Calculated properties

trigonal Mg₃As₂ by PBEsol+SOC -> volume 21 Å³/atom [measured: Mg3As2 (Pn-3m): volume = 22.70 Å³/atom (diffraction)]